formula & symmetry & case & theory & remark & result & experimental value \\
\hline
YTiCl$_6$ (yttrium titanium chloride) & #225 & - & SevenNet-l3i5 (machine-learned potential) & - & longitudinal wave speed c$_L$ in a polycrystal 5.275 km s⁻¹; isotropic aggregate V$_S$ 2.806 km s⁻¹; elastic-constant Debye temperature T$_D$ 292.6 K & - \\
V$_2$Ta$_5$ intermetallic & #139 & lattice parameters set to Zr$_2$Ta$_5$ values & MGGAC & - & density of electronic states g(E) within roughly 0.2 eV on either side of the Fermi level 1.509 states/eV per atom & - \\
MgCuMo2O8 & P2 & - & r²SCAN & - & ρ 5.215 g/cc; avg. NN distance r$_{NN}$ 1.854 angstrom; lattice constant a 4.660 angstrom; length of lattice vector b 5.746 angstrom; lattice constant c 4.850 angstrom; lattice angle β of the conventional cell 90.98 deg & - \\
MnPb$_2$ intermetallic & #140 & - & MACE-MPA-0 (machine-learned potential) & not the ground state & second-order elastic constant C$_{44}$ 14.86 GPa; Γ-point frequency of the computational cell's topmost phonon branch 110.8 cm⁻¹; isotropic Poisson ratio (VRH) 0.341; longitudinal wave speed c$_L$ in a polycrystal 2.485 km s⁻¹; isotropic aggregate V$_S$ 1.222 km s⁻¹; elastic-constant Debye temperature T$_D$ 140.6 K & - \\
hexagonal La2O3 & P-3m1 & +1% uniaxial strain along [11-20] & PBE0@PBE & - & computed VBM–CBM gap 6.42 eV & unstrained La2O3 (P-3m1): band gap = 5.4 eV \\
Fe$_2$NiB (iron nickel boride) & #82 & - & r²SCAN & - & net spin moment 1.38 μB per atom & - \\
C6H16ClIN2Zn & C2/c & - & SevenNet-l3i5+D3(BJ) (machine-learned potential) & - & V/N 10.1 Å³ per atom & volume = 10.90 Å³/atom (100 K, diffraction) \\
YAg$_3$Al$_2$ intermetallic & #65 & - & PET-OMat-S (machine-learned potential) & - & softest optical mode frequency at q = 0 (negative if unstable) 47.80 cm⁻¹ & - \\
Mg2Fe10As3P & C2 & - & PBEsol+DMFT & - & largest lasting magnetic moment of any d shell in the paramagnetic regime 2.016 μB; largest instantaneous d-shell magnetic moment 2.405 μB & - \\
BaHSe$_2$Y & #123 & - & PBEsol & - & softest optical mode frequency at q = 0 (negative if unstable) -226.6 cm⁻¹; mean electronic dielectric constant ε$_∞$ 6.831; mean long-wavelength refractive index 2.614 & - \\
Mo$_2$Se$_3$Te$_5$W$_2$ & #8 & 8 GPa & vdW-DF2 & - & computed VBM–CBM gap 0.46 eV & - \\
K2H2Te & C2/c & - & GW (G₀W₀@r²SCAN) & - & computed lowest direct band-gap energy E$_{dir}$ 5.260 eV & - \\
AlInMgO$_6$Si & #146 & - & HSE06+BSE & - & index of refraction at 589 nm (excitons included) 1.917 & - \\
Y$_6$Sc$_2$O (yttrium scandium oxide) & #225 & - & PBEsol & - & ΔE$_f$ -0.64 eV per atom & - \\
TaCo2 & Fd-3m & at 3 GPa & r²SCAN & - & net spin moment 1.03 μB per atom & - \\
PbMgSe$_2$ (lead magnesium selenide) & #26 & - & PBEsol & - & computed VBM–CBM gap 1.41 eV & - \\
Co$_8$Cu intermetallic & #139 & - & PBEsol & - & isotropic aggregate V$_S$ 3.365 km s⁻¹; elastic-constant Debye temperature T$_D$ 511.2 K & - \\
HfS$_5$TeZr$_2$ & #1 & -2% biaxial strain parallel to (001) & LC-ωPBE & - & computed VBM–CBM gap 5.54 eV & - \\
AgCu3Au3 & I4mm & - & r²SCAN & - & density of electronic states g(E) within roughly 0.2 eV on either side of the Fermi level 0.275 states/eV per atom & - \\
C$_8$H$_6$Te$_2$ & #14 & 1 GPa & rVV10 & - & V/N 12.5 Å³ per atom & - \\
33R-CSi & - & 4 GPa & r²SCAN+D3(BJ) & - & computed lowest direct band-gap energy E$_{dir}$ 3.592 eV & CSi (3C, F-43m) at ambient pressure: smallest direct gap = 6.0 eV (298 K) \\
PbTe (lead telluride) & #194 & +2% uniaxial deformation along [0001] & r²SCAN & - & computed lowest direct band-gap energy E$_{dir}$ 0.613 eV & unstrained PbTe (rocksalt, Fm-3m): smallest direct gap = 0.32 eV (300 K) \\
C10H6Ga2F4N4 & C2/m & +3% uniaxial strain along [001], other dimensions held & r²SCAN+rVV10 & - & computed lowest direct band-gap energy E$_{dir}$ 4.204 eV & - \\
TaAu$_5$ intermetallic & #123 & +0.75% uniaxial deformation along [100] & r²SCAN & - & density of electronic states g(E) within roughly 0.2 eV on either side of the Fermi level 0.419 states/eV per atom; strain-induced change in total energy 0.292 meV/atom; uniaxial stress σ (positive in tension) 0.819 GPa & - \\